Crystal, Space group, Functional, Remark, Volume [Å³ per atom], measured
luzonite-type In0.25Ga0.75P, P-43m, RPBE, -, 23.1, -
NbRu3Al2, Cmmm, PET-OMat-S (machine-learned potential), -, 14.5, -
Sr3CrN3, P63/m, SevenNet-0 (machine-learned potential), -, 19.8, -
epsilon-InSe, P-6m2, PBE+D3(BJ), -, 29.0, -
Au2CoSn, P4mm, MS2, doubtful: the cell isn't fully relaxed, 16.8, -
LaYO3, P21/m, PET-OMAD-S (machine-learned potential), doubtful: it relaxed to a cell whose proportions differ from the given one's by over 8%, 14.7, -
TlAlPAs, P3m1, MACE-MPA-0 (machine-learned potential), -, 25.5, -
wurtzite GaAs, -, PET-OMAD-S+D3(BJ) (machine-learned potential), -, 22.0, GaAs (F-43m): volume = 22.59 Å³/atom (diffraction)
TiPdSi2, Pmc21, DFT-PBEsol, -, 14.5, -
ordered InBr0.5Cl0.5, Pm, DFT-PBE, -, 32.8, -
In3Sb, Pmm2, PET-OMAD-S (machine-learned potential), doubtful: it relaxed to a cell whose proportions differ from the given one's by over 8%, 26.1, -
NiAgCu2, P-3m1, DFT-PBE, -, 13.2, -